Q: What does r2SCAN+rVV10 give for F6PdRb2 (Fm-3m)?
A: The calculated electronic band gap is 2.8 eV.

Q: What does r2SCAN+U give for tetragonal perovskite lead titanate?
A: The calculated electronic band gap is 2.4 eV.

Q: What does HSE06 give for BiTeY (Pnma)?
A: The calculated electronic band gap is 0.5 eV.

Task: estimate the G0W0 with spin-orbit coupling result for cubic boron arsenide (F-43m).
Answer: calculated electronic band gap 2.0 eV
Experiment gives it a band gap of 1.82 eV (cubic (zinc blende), single crystal, 300 K, UV-visible absorption).

Task: estimate the r2SCAN result for Dy3Pr2Si4 (P2_1/c) (remark: 4f levels left out).
Answer: calculated electronic band gap 0.0 eV

Q: What does HSE06 give for silicon ditelluride (C2/c)?
A: The calculated electronic band gap is 1.3 eV.

Q: What does r2SCAN+U give for O4SnV (P-42_1m)?
A: The calculated electronic band gap is 1.5 eV.

Q: What does HSE06 give for Eu2SiS4 (P21/m)?
A: The calculated electronic band gap is 2.0 eV.

Task: estimate the DD-r2SCANH with spin-orbit coupling result for AlSiTe3 (P-31m).
Answer: calculated electronic band gap 1.7 eV

Task: estimate the HSE06 result for Au2BeGeSe4 (I-4).
Answer: calculated electronic band gap 0.6 eV

Task: estimate the HSE06 result for CuGa3P2Se2 (P-4m2).
Answer: calculated electronic band gap 1.6 eV

Q: What does HSE06 give for Cd4HgTe5 (R3m)?
A: The calculated electronic band gap is 1.0 eV.
As measured, Cd4HgTe5 (alloy, F-43m) has a band gap of 1.05 eV (300 K, optical transmission).

Q: What does r2SCAN+rVV10 give for Ga2Sc7Te2 (C2/m)?
A: The calculated electronic band gap is 0.0 eV.

Q: What does r2SCAN give for Pd12W (Im-3)?
A: The calculated electronic band gap is 0.0 eV.

Q: What does HSE06 give for Bi2O2Sr5 (C2/m)?
A: The calculated electronic band gap is 1.2 eV.

Q: What does HSEsol give for AlInSe2 (I4/mcm)?
A: The calculated electronic band gap is 0.0 eV.

Task: estimate the HSE06 result for Rb3Se2Te (P-62m).
Answer: calculated electronic band gap 1.3 eV

Task: estimate the HSEsol result for BaLa4O15Ti4 (P3c1).
Answer: calculated electronic band gap 4.6 eV
As measured, BaLa4O15Ti4 (P-3c1) has a band gap of 3.85 eV (powder, diffuse reflectance onset).

Task: estimate the r2SCAN+rVV10 result for BiGaS3 (P2_1/m).
Answer: calculated electronic band gap 1.6 eV

Q: What does r2SCANh give for TlGaO2 (Ima2)?
A: The calculated electronic band gap is 3.4 eV.

Task: estimate the HSEsol result for Ga4Se8Sn (R3m).
Answer: calculated electronic band gap 0.5 eV

Q: What does HSE06 give for BiMoO4 (P2_1/c)?
A: The calculated electronic band gap is 1.5 eV.

Task: estimate the DD-r2SCANH with spin-orbit coupling result for Cu2MgSiSe2S2 (C2).
Answer: calculated electronic band gap 2.7 eV

Q: What does HSEsol give for BiInTe (Pnma)?
A: The calculated electronic band gap is 0.9 eV.

Task: estimate the r2SCANh result for strontium pyroborate (P2_1/c).
Answer: calculated electronic band gap 5.8 eV

Q: What does HSE06 give for BaGaLaO4 (P2_12_12_1)?
A: The calculated electronic band gap is 5.7 eV.

Q: What does HSEsol give for Al2GeTe (I-42d)?
A: The calculated electronic band gap is 1.5 eV.

Task: estimate the HSE06 result for Au3Rb3Sb2 (R-3m).
Answer: calculated electronic band gap 1.6 eV

Q: What does TASK give for B2C2Ca (I4/mcm)?
A: The calculated electronic band gap is 1.0 eV.

Q: What does HSEsol give for O8Sr2Ti3 (C2/m)?
A: The calculated electronic band gap is 4.6 eV.

Task: estimate the TASK result for NaCl-type barium oxide.
Answer: calculated electronic band gap 3.4 eV
When it is measured, the band gap is 4.2 eV (single crystal).

Q: What does r2SCAN give for CaPd4Si3 (P4/mmm)?
A: The calculated electronic band gap is 0.0 eV.